DFT results

compound, space group, observed, method, result
Al2PN, P4/mmm, -, DFT (r2SCAN), ρ_calc 3.309 g/cm3; average nearest-neighbor distance 2.300 Å; mean N–neighbor distance (6 nearest neighbors) 2.316 Å; mean P–neighbor distance (6 nearest neighbors) 2.316 Å
WRhCu2, P4/mmm, -, DFT (r2SCAN), ρ_calc 12.94 g/cm3; average nearest-neighbor distance 2.607 Å; unit-cell parameter a 3.686 Å; unit-cell edge length c 3.908 Å; mean distance between the tungsten site and the 12 closest atoms 2.660 Å
InAl4As3P2, Imm2, -, DFT (r2SCAN), ρ_calc 3.700 g/cm3; average nearest-neighbor distance 2.439 Å; unit-cell parameter a 4.012 Å; b-axis lattice constant 4.012 Å; unit-cell edge length c 28.40 Å; mean distance between the phosphorus site and the 4 closest atoms 2.401 Å
AlB3NAs3, Pm, -, DFT (r2SCAN), ρ_calc 4.424 g/cm3; average nearest-neighbor distance 1.887 Å; unit-cell parameter a 5.090 Å; b-axis lattice constant 3.080 Å; unit-cell edge length c 7.141 Å; β (conventional cell) 91.29 degrees
VTi3, Fm-3m, -, DFT (r2SCAN), ρ_calc 4.758 g/cm3; average nearest-neighbor distance 2.804 Å; unit-cell parameter a 6.476 Å; mean distance between the titanium site and the 8 closest atoms 2.804 Å
BaMg4O5, C2/m, -, DFT (r2SCAN), ρ_calc 4.264 g/cm3; average nearest-neighbor distance 2.106 Å; unit-cell parameter a 10.05 Å; b-axis lattice constant 3.077 Å; unit-cell edge length c 8.622 Å; β (conventional cell) 113.2 degrees
SrCdZn2Si2, P-3m1, -, DFT (PBEsol), ρ_calc 5.417 g/cm3; average nearest-neighbor distance 2.647 Å; unit-cell parameter a 4.229 Å; unit-cell edge length c 7.658 Å; mean distance between the cadmium site and the 12 closest atoms 2.960 Å
PdBi2, Cmce, "PdBi2 (froodite, C2/m): density 11.5 g/cm³ (synthetic, measured)", DFT (r2SCAN), ρ_calc 11.26 g/cm3; average nearest-neighbor distance 2.787 Å; unit-cell parameter a 5.619 Å; b-axis lattice constant 7.367 Å; unit-cell edge length c 7.474 Å; mean distance between the bismuth site and the 4 closest atoms 2.990 Å
Ba2NiCu, R3m, -, DFT (r2SCAN), ρ_calc 4.799 g/cm3; average nearest-neighbor distance 2.870 Å; unit-cell parameter a 4.341 Å; unit-cell edge length c 25.25 Å; mean distance between the nickel site and the 3 closest atoms 2.506 Å
PtCu, Cmcm, "PtCu (hongshiite, R-3m): density 15.63 g/cm³", DFT (r2SCAN), ρ_calc 15.89 g/cm3; average nearest-neighbor distance 2.508 Å; unit-cell parameter a 2.679 Å; b-axis lattice constant 9.867 Å; unit-cell edge length c 4.088 Å; mean distance between the platinum site and the 7 closest atoms 2.649 Å
SnZn3Se2Te2, Amm2, -, DFT (r2SCAN), ρ_calc 5.501 g/cm3; average nearest-neighbor distance 2.561 Å; unit-cell parameter a 4.178 Å; b-axis lattice constant 9.579 Å; unit-cell edge length c 10.98 Å; mean distance between the tin site and the 4 closest atoms 2.913 Å
CaHf2Pt2, I4/mmm, -, DFT (r2SCAN), ρ_calc 11.56 g/cm3; average nearest-neighbor distance 2.821 Å; unit-cell parameter a 4.582 Å; unit-cell edge length c 10.77 Å; mean distance between the hafnium site and the 4 closest atoms 2.673 Å
Ba2ZrGeO6, P4/mmm, -, hybrid DFT (HSE06), ρ_calc 6.631 g/cm3; average nearest-neighbor distance 2.132 Å; unit-cell parameter a 4.106 Å; unit-cell edge length c 7.938 Å; mean distance between the germanium site and the 6 closest atoms 1.981 Å
LaSbAs2O8, I-4, -, hybrid DFT (HSE06), ρ_calc 5.876 g/cm3; average nearest-neighbor distance 1.817 Å; unit-cell parameter a 5.108 Å; unit-cell edge length c 11.67 Å; mean La–neighbor distance (8 nearest neighbors) 2.493 Å; mean Sb–neighbor distance (8 nearest neighbors) 2.443 Å
CoTiO3, R-3, "density 4.986 g/cm³ (ilmenite type, 298 K, X-ray diffraction), a = 5.06, c = 13.892 Å (single crystal, 100 K, single-crystal X-ray diffraction)", DFT (r2SCAN), ρ_calc 5.045 g/cm3; average nearest-neighbor distance 1.905 Å; unit-cell parameter a 5.052 Å; unit-cell edge length c 13.83 Å; mean distance between the titanium site and the 6 closest atoms 1.983 Å
Cd3Pt4Cu, I4/mmm, -, DFT (r2SCAN), ρ_calc 15.20 g/cm3; average nearest-neighbor distance 2.777 Å; unit-cell parameter a 4.122 Å; mean distance between the copper site and the 12 closest atoms 2.807 Å
ZrSnSi2CGe3, Cm, -, DFT (r2SCAN), ρ_calc 5.086 g/cm3; average nearest-neighbor distance 2.235 Å; unit-cell parameter a 13.58 Å; b-axis lattice constant 3.872 Å; unit-cell edge length c 6.218 Å; β (conventional cell) 97.78 degrees
In2Ga5P7, I-4m2, -, DFT (r2SCAN), ρ_calc 4.338 g/cm3; average nearest-neighbor distance 2.397 Å; unit-cell parameter a 3.938 Å; unit-cell edge length c 39.25 Å; mean distance between the phosphorus site and the 4 closest atoms 2.419 Å
BaPdS2O6, C2/c, -, DFT (r2SCAN), ρ_calc 4.112 g/cm3; average nearest-neighbor distance 1.708 Å; unit-cell parameter a 8.130 Å; b-axis lattice constant 5.061 Å; unit-cell edge length c 15.87 Å; β (conventional cell) 91.93 degrees
YNiB2, Amm2, -, DFT (PBEsol), ρ_calc 5.282 g/cm3; average nearest-neighbor distance 1.961 Å; unit-cell parameter a 3.774 Å; b-axis lattice constant 4.786 Å; unit-cell edge length c 5.891 Å; mean distance between the yttrium site and the 14 closest atoms 2.867 Å
CsYIn2I5Br, P1, -, DFT (PBEsol), ρ_calc 4.256 g/cm3; average nearest-neighbor distance 3.068 Å; unit-cell parameter a 8.279 Å; b-axis lattice constant 8.456 Å; unit-cell edge length c 8.810 Å; mean nearest-neighbor distance dNN(Br) 2.775 Å
Ca2Ag3La, P4/mmm, -, DFT (r2SCAN), ρ_calc 5.783 g/cm3; average nearest-neighbor distance 3.220 Å; unit-cell parameter a 3.706 Å; unit-cell edge length c 11.35 Å; average distance from the Ag site to its first coordination shell 3.402 Å
AuSbSn, F-43m, -, DFT (r2SCAN), ρ_calc 9.290 g/cm3; average nearest-neighbor distance 2.939 Å; unit-cell parameter a 6.788 Å; mean distance between the antimony site and the 4 closest atoms 2.939 Å
CuPt-ordered InGaAs2, R3m, -, DFT (r2SCAN), ρ_calc 5.418 g/cm3; average nearest-neighbor distance 2.503 Å; unit-cell parameter a 4.164 Å; unit-cell edge length c 20.47 Å; d_min(Ga–any atom) 2.447 Å
Ti2CuPb, P4/mmm, -, DFT (r2SCAN), ρ_calc 8.912 g/cm3; average nearest-neighbor distance 2.852 Å; unit-cell parameter a 4.033 Å; unit-cell edge length c 4.198 Å; mean distance between the lead site and the 12 closest atoms 2.891 Å
TiTaVC2, C2, -, DFT (r2SCAN), ρ_calc 8.403 g/cm3; average nearest-neighbor distance 2.093 Å; mean Ta–neighbor distance (4 nearest neighbors) 2.115 Å; mean V–neighbor distance (4 nearest neighbors) 2.084 Å
InGa4AsN3Sb, Cm, -, DFT (r2SCAN), ρ_calc 6.207 g/cm3; average nearest-neighbor distance 2.101 Å; unit-cell parameter a 12.17 Å; b-axis lattice constant 3.576 Å; unit-cell edge length c 9.017 Å; β (conventional cell) 120.4 degrees
Mg4LaZn, P4/mmm, -, DFT (r2SCAN), ρ_calc 3.570 g/cm3; average nearest-neighbor distance 3.039 Å; unit-cell parameter a 3.437 Å; unit-cell edge length c 11.87 Å; mean distance between the zinc site and the 8 closest atoms 2.870 Å
BeCaSSe, P3m1, -, DFT (PBEsol), ρ_calc 2.950 g/cm3; average nearest-neighbor distance 2.343 Å; unit-cell parameter a 3.848 Å; unit-cell edge length c 7.031 Å; mean distance between the calcium site and the 4 closest atoms 2.693 Å
Pd2In3, P-3m1, -, DFT (r2SCAN), ρ_calc 9.268 g/cm3; average nearest-neighbor distance 2.756 Å; shortest In–neighbor distance in the first coordination shell 2.755 Å; d_max from In to its first coordination shell 3.289 Å
BaZn, Pm-3m, a = 4.09 Å (CsCl type), DFT (r2SCAN), ρ_calc 4.977 g/cm3; average nearest-neighbor distance 3.528 Å; unit-cell parameter a 4.074 Å; mean distance between the zinc site and the 8 closest atoms 3.528 Å
Sn2Se3Te, P-6m2, -, r2SCAN+rVV10, ρ_calc 6.383 g/cm3; average nearest-neighbor distance 2.866 Å; unit-cell parameter a 3.893 Å; unit-cell edge length c 23.87 Å; mean distance between the tin site and the 6 closest atoms 2.872 Å